Experimentally, USb (Fm-3m) has a volume of 29.85 Å³/atom (diffraction). We ran MS0 on USb (P63/mmc) (started as wurtzite) and found that its cell volume per atom is 37.4 Å^3/atom. When ZnCdPb<sub>2</sub>O<sub>2</sub>S<sub>2</sub> (P3m1, No. 156) is calculated with LDA, the cell volume per atom is 19.7 Å^3/atom. We ran PBEsol on the strontium iron nitride SrFeN<sub>2</sub> (Cmce, No. 64) and found that its cell volume per atom is 13.6 Å^3/atom. When the barium lutetium oxide Ba<sub>2</sub>Lu<sub>2</sub>O<sub>5</sub> (Ima2, No. 46) (ε<sub>biax</sub> = -0.75% in the (100) plane) is calculated with PBEsol, the cell volume per atom is 17.3 Å^3/atom.